First-principles data

Calculations on a (100) slab of BaCaZn (thickness t ≈ 14 Å (ordered-cell indices)) with GGA-PBEsol yield a vacuum work function of 2.8 eV.
Calculations on a Cu-on-Ni substitution (CuNi) in YRh₂NiB [P2/m] (site fraction 1/6) with HISS yield an electronic density of states near the Fermi level (within about 0.4 eV) of 0.199 states/eV per atom.
With GGA-PBEsol, we obtain for a Zn-on-Nb substitution (ZnNb) in CrB-type NbB (site fraction 1/14) an electronic density of states near the Fermi level (within about 0.4 eV) of 0.275 states/eV per atom.
Calculations on a two-dimensional structure of SnI₂ [C2/m] (2-layer-thick film) with HSE yield an electron affinity of 3.6 eV.
Calculations on a N-on-O substitution (NO) (14-fold site) in Ba₃GaO₅ [I4/mcm] (site fraction 1/20) with GGA-PBEsol yield an electronic density of states near the Fermi level (within about 0.4 eV) of 0.896 states/eV per atom.
Calculations on LaTaN₂O [P2₁/m] with HSE yield a calculated smallest valence-to-conduction band gap at the same k-point of 3.810 eV. In the lab, LaTaN2O (alloy, Imma) shows a band gap of 2.0 eV (optical measurement).
Calculations on ordered LaAs₀.₅Sb₀.₅ [P6₃/mmc] with GGA-PBEsol yield a V/N of 32 Å3/atom.
With HSE06+D3(BJ), we obtain for Te substituting for S in Ag2Bi2O2SSe [P4mm] (1 in 4) a calculated widest DOS gap near the Fermi level EF of 1.203 eV and a calculated HOMO-LUMO gap of 1.203 eV.
Calculations on a neutral Y-on-Ga antisite in Y4Ga2O [I4/mmm] (35-atom cell, from the pure elements) with GGA-PBEsol yield a formation energy of 3.2 eV.
Calculations on SnNi₂SeS₂ [C2/m] with rev-vdW-DF2 (remark: doubtful: it includes the strain energy of another functional's geometry) yield a ΔHf of -0.4 eV/atom.
Calculations on VCr₂ [Cmcm] with GGA-PBEsol yield a ΔHf of -0.1 eV/atom.
Calculations on a neutral Li self-interstitial (Liᵢ) in Li₂MgTiO₄ [I4̄m2] (periodic cell with 40 atoms) with r2SCAN+D3(BJ) (remark: doubtful) yield a total magnetization of the cell of 0.111 μ_B and a maximum atom-resolved spin moment of 0.022 μ_B.
With r²SCAN, we obtain for SrWO₄ [Cmc2₁] a calculated bandgap energy of 2.8 eV.
With GGA-PBEsol, we obtain for Sc₃URe₈ [P3m1] an electronic density of states near the Fermi level (within about 0.4 eV) of 1.124 states/eV per atom, a spin polarisation near the Fermi level of 10.57 % and a maximum atom-resolved spin moment of 0.826 μ_B.
With GGA-PBEsol, we obtain for Ag₂In₅Sn [Cm] a V/N of 23 Å3/atom.
With SevenNet-0 (machine-learned potential), we obtain for Mn2Al5Ga [Cmmm] a V/N of 14 Å3/atom.
With r²SCAN, we obtain for NbRh [Pmma] a length of lattice vector a of 13.66 Å, a lattice parameter b of 2.848 Å and a cell length c of 4.823 Å.
With PBEsol+DMFT, we obtain for a Li-on-Fe substitution (LiFe) (site 2 of 4) in Fe₁₃Ge₃ [Pm3̄m] (site fraction 1/26) a largest screened d-shell local moment in the paramagnetic phase of 2.397 μ_B and a largest equal-time local magnetic moment of any d shell of 2.638 μ_B.
With EAM (force field), we obtain for Co₃Ag [P6̄m2] a second-order elastic constant C44 of 47.82 GPa, a Voigt-Reuss-Hill Poisson ratio ν_VRH of 0.350, a longitudinal wave velocity of the polycrystalline aggregate of 4.914 km s⁻¹, a speed of sound (shear waves, polycrystal) of 2.358 km s⁻¹ and a ΘD (elastic) of 337.6 K.
With r²SCAN, we obtain for Ag substituting for Cd (site 4 of 6) in Cd2STe [Pm] (1 in 12) a length of lattice vector a of 7.537 Å, a lattice parameter b of 4.348 Å, a cell length c of 10.89 Å, an average distance from the dopant site to its 4 nearest neighbors of 2.698 Å and an atomic volume change ΔΩ/Ω0 of -1.304 %.
With HSE, we obtain for a Cd-on-Mg substitution (CdMg) in MgRh₂Pt [P4/mmm] (site fraction 1/8) an electronic density of states near the Fermi level (within about 0.4 eV) of 0.494 states/eV per atom.
Calculations on a neutral missing K atom (VK) (site 1 of 2) in RbK₂LaI₆ [R3] (periodic cell with 30 atoms) with GGA-PBEsol yield a total magnetization of the cell of 0.999 μ_B and a maximum atom-resolved spin moment of 0.142 μ_B.
With PET-OMat-S (machine-learned potential), we obtain for ordered Ga₀.₅Al₀.₅Sb [Pca2₁] a K0 of 45 GPa.
Calculations on an ordered Cd₀.₂Zn₀.₈Se₀.₆Te₀.₄(0 1 0) slab [Imm2] (d_slab = 4.2 Å) with GGA-PBEsol yield a γ_surf of 0.3 J m-2.